compound & symmetry & system & expt. & functional & result \\
\hline
Sr12Co10O27 & P1 & - & - & r2SCAN+U & theoretical band gap 0.00 eV \\
Sc4CoGe8 & Pmm2 & - & - & r2SCAN meta-GGA & volume 17.7 Å³ per atom \\
FeV2O6 & C2/c & - & - & derived from Berry phases for the Born charges (r2SCAN+U) & largest principal Born charge of V 5.75 e \\
SnV4O12 & C2 & - & - & r2SCAN meta-GGA & static dielectric constant 8.3 \\
inverse perovskite Ba3PbO & Pm-3m & - & volume 32.54 Å³/atom (diffraction) & r2SCAN+rVV10 & volume 32.4 Å³ per atom \\
SrAcCrO4 & I4mm & - & - & r2SCAN meta-GGA & largest atomic moment 2.31 μB; magnetisation 0.00 T; lead of parallel spins over the best other order -91 meV per magnetic atom \\
ScHfTi6N8 & Fm-3m & spin-orbit: if heavy & - & the Boltzmann equation for a metal (on r2SCAN's electron-phonon coupling, with PBEsol's spin-orbit correction) & phonon-limited resistivity at 300 K 22.81 μΩ cm; phonon-limited resistivity at 300 K along the best direction in r2SCAN, with any correction for spin-orbit coupling 22.81 μΩ cm; ratio of the highest to the lowest resistivity by direction in r2SCAN, with any correction for spin-orbit coupling 1.00; mean free path of electrons at 300 K in r2SCAN, with any correction for spin-orbit coupling 3.3 nm; Drude lifetime of the electrons at 300 K in r2SCAN, with any correction for spin-orbit coupling 4.7 fs; resistivity at 300 K of a square wire 8 nm wide in r2SCAN, with any correction for spin-orbit coupling 28.3 μΩ cm \\
YZr2N3 & P-3m1 & - & - & r2SCAN meta-GGA & phonon-limited resistivity at 300 K along the best direction 17.96 μΩ cm \\
TlMn2Cl6 & P-31m & - & - & r2SCAN+U+rVV10 & volume 24.8 Å³ per atom \\
Tl5As & C2/m & (100) surface & - & r2SCAN meta-GGA & surface energy 0.23 J/m² \\
HgGa4As4S & R3m & - & - & HSE06 hybrid DFT & theoretical least direct gap 1.16 eV \\
bismuth selenite & P21/c & - & volume 15.25 Å³/atom (293 K, diffraction) & r2SCAN+rVV10 & volume 15.0 Å³ per atom \\
SrZnAsF & P4/nmm & - & - & HSE06 hybrid DFT & theoretical least direct gap 1.50 eV; theoretical band gap with spin-orbit coupling 1.40 eV; density 5.28 g/cm³; energy above competing phases -4 meV/atom \\
Ca3ZnO & Pm-3m & - & - & r2SCAN+rVV10 & formation energy -1.35 eV per atom \\
Sc3InO2 & Pmmn & (012) surface & - & r2SCAN meta-GGA & surface energy 1.21 J/m² \\
Cu2BeGeSe4 & I-4 & temperature: 600, bands: hse06, carriers: electrons, doping: 19 & - & strained cells' levels (r2SCAN, without spin-orbit coupling) & electrons' deformation potential 4.5 eV \\
silver orthoborate & R-3c & gap: HSE06, wavelength: 589, thickness: 500 & - & r2SCAN with independent particles and HSE06's gap & spread of the onset of absorption between polarisations 0.27 eV; absorption coefficient at 589 nm 0.00 per μm; limiting solar efficiency of a film 500 nm thick 4.8 %; electronic permittivity by independent particles 4.60 \\
Mg3Pd4Au & Cmmm & - & - & r2SCAN meta-GGA & volume 15.7 Å³ per atom \\
Ti3TcRh2 & P-3m1 & spin-orbit: if heavy & - & r2SCAN meta-GGA & resistivity at 300 K of a square wire 8 nm wide in r2SCAN, with any correction for spin-orbit coupling 36.1 μΩ cm \\
MnV2TeO7 & P-1 & (001) surface & - & r2SCAN meta-GGA & surface energy 0.29 J/m² \\
Cd3Zr2O7 & Cmc21 & (110) slab & - & r2SCAN meta-GGA & surface energy 1.08 J/m² \\
CuAu-ordered GaAlAs2 & P-4m2 & temperature: 100 & - & HSE06 hybrid DFT & lattice thermal conductivity in its best direction at 100 K by the Boltzmann equation in HSE06 197.35 W/(m K); mean lattice thermal conductivity with one isotope of each element at 100 K by the Boltzmann equation in HSE06 207.18 W/(m K); share of the heat-carrying phonons' scattering that is by four-phonon collisions at 100 K by the Boltzmann equation in HSE06 2.2 %; free path beyond which half of the heat is carried at 100 K by the Boltzmann equation in HSE06 1808.7 nm; lattice thermal conductivity along a at 100 K by the Boltzmann equation in HSE06 197.35 W/(m K); lattice thermal conductivity along b at 100 K by the Boltzmann equation in HSE06 197.35 W/(m K) \\
Li2ZrTeO6 & R3 & - & - & HSE06 hybrid DFT & net magnetic moment 0.00 μB per atom \\
InSbSe3 & P21/m & - & - & r2SCAN+rVV10 & net magnetic moment 0.00 μB per atom \\
Ga2SiO4F2 & Pnma & - & - & HSE06 hybrid DFT & theoretical band gap 6.09 eV \\
Li5Sr2Al5 & P-6m2 & spin-orbit: if heavy & - & isotropic Eliashberg theory in r2SCAN & superconducting temperature by isotropic Eliashberg theory 0.0 K \\
ZnGa2GeN4 & Pmn21 & - & - & HSE06 hybrid DFT & net magnetic moment 0.00 μB per atom \\
PbSe & Cmcm & - & PbSe (Fm-3m): volume 28.67 Å³/atom (298 K, diffraction) & vdW-DF3-opt2 & volume 28.5 Å³ per atom \\
ilmenite-type manganese metagermanate & - & (0001) slab & - & r2SCAN+U & ionization potential 4.53 eV \\
PrRe4Si2 & Cmmm & - & - & r2SCAN meta-GGA & width of the hyperbolic range of photon energy 0.00 eV; chroma C* 5; lightness L* 71; redness a* 1; yellowness b* -5; least plasma energy over polarisations 2.22 eV \\
BaSr2Zn4 & Immm & (001) slab & - & r2SCAN meta-GGA & work function 2.47 eV \\
La2ZrO5 & Pnma & - & - & HSE06 hybrid DFT & theoretical least direct gap 5.62 eV; theoretical band gap with spin-orbit coupling 5.54 eV \\